Simulation summary

Formula  Space group  Case  experimental value  Functional  Remark  Computed electronic band gap [eV]
BAlSb2  R3m  -1% biaxial strain in the (0001) plane  -  vdW-DF-C09  -  0.00
Cr3S4-type triiron tetraselenide  -  spin-polarized, FM  Fe3Se4 (C2/m): band gap = 0 eV (metallic, no gap)  HSE06  -  0.00
Zn2SnSiO6  R3  +3% (0001) biaxial strain, out-of-plane dimension fixed  -  GGA-PBE  -  1.66
cubic perovskite potassium magnesium fluoride  Pm-3m  -  -  HSE06@PBE  -  9.19
LiInS2 (lithium thioindate)  P3m1  -  LiInS2 (orthorhombic, Pna21): band gap = 3.57 eV  HSE03  -  1.53
B5AlN6  R3  +2% uniaxial strain along [0001], other dimensions held  -  GLLB-SC  -  7.93
AgCu2Sn  Fm-3m  (111) biaxial strain, ε = +1.5%  -  LDA (VWN)  -  0.00
Zr4Al2SbP  Pm  (001) biaxial strain, ε = +1.5%  -  r²SCAN  -  0.00
face-centered cubic platinum  -  -  band gap = 0 eV (a metal, no gap)  GGA-PBE  -  0.00
2H-silver indium oxide  P6_3/mmc  (0001) biaxial strain, ε = -3%  unstrained AgInO2 (α, delafossite, R-3m): band gap = 1.9 eV  GW (G₀W₀@PBE)  -  1.29
NbW2ZrSe8  P3m1  -  -  GGA-PBEsol  -  0.00
WMo3SeTe7  P3m1  (0001) biaxial strain, ε = -1.5%  -  rVV10  -  0.54
Co6FeNi7  P4/mmm  -  -  GGA-PBE  -  0.00
LiC  Immm  +3% (010) biaxial strain, out-of-plane dimension fixed  -  HSE06@PBE  -  4.68
wurtzite aluminum antimonide  -  -  AlSb (F-43m): band gap = 1.6 eV (300 K)  GW (G₀W₀@PBE)  -  1.52
Cd5SeTe4  R3m  -  Cd5SeTe4 (alloy, F-43m): band gap = 1.43 eV (photoluminescence)  r²SCAN  -  0.87
ZrSiC2  P3m1  (0001) biaxial strain, ε = +0.8%  -  r²SCAN+D3(BJ)-ATM  -  1.17
Ba2Bi2O5  P2_1/c  (001) biaxial strain, ε = +2.4%  -  GGA-PBEsol  -  1.81
rock-salt cesium hydride  -  -  band gap = 4.4 eV (at zero pressure)  GW (G₀W₀@PBE)  -  4.18
ZrGeH3  Cmcm  lattice fixed to that of ZrPbH3  -  PW91  -  0.00
Al2B2N3As  Pmm2  -  -  HSE06@PBE  -  1.72
NaSbTe2  P3m1  -  NaSbTe2 (alloy, Fm-3m): band gap = 0.47 eV  GGA-PBEsol  -  0.42
3C-SiC  F-43m  +3.6% shear strain between [001] and [110]  unstrained SiC (3C, F-43m): band gap = 2.36 eV (approximate)  B3LYP  -  2.80
InGa3N4  Pm  -  In0.25Ga0.75N (alloy, wurtzite, P63mc): band gap = 2.71 eV (film, spectroscopic ellipsometry)  GGA-PBE  -  0.82
Ti2NP  R-3m  -  -  r²SCAN+rVV10  -  0.00
TaMnRuAl  F-43m  -  -  RPBE  -  0.00
trigonal Te  P3121  -  band gap = 0.33 eV  PBE+D3  doubtful: so small a gap may close between the k-points  0.09
InGaAl4N6  P3m1  -  -  PBE0@PBE  -  3.28
LaYGa2O6  R32  at a pressure of 15 GPa  -  HSE06@PBE  -  6.02
MgZnO2  P-4m2  (100) biaxial strain, ε = -1.2%  MgZnO2 (alloy, P63mc): band gap = 4.5 eV (film)  GLLB-SC  -  4.19
gallium antimonide-I  -  +1.6% uniaxial deformation along [001], cell otherwise fixed  unstrained GaSb (zinc blende, F-43m): band gap = 0.73 eV (300 K, direct)  GGA-PBEsol  -  0.00
Au2Cu2InSn  I4mm  +2.25% shear strain between [110] and [001]  -  GGA-PBE  -  0.00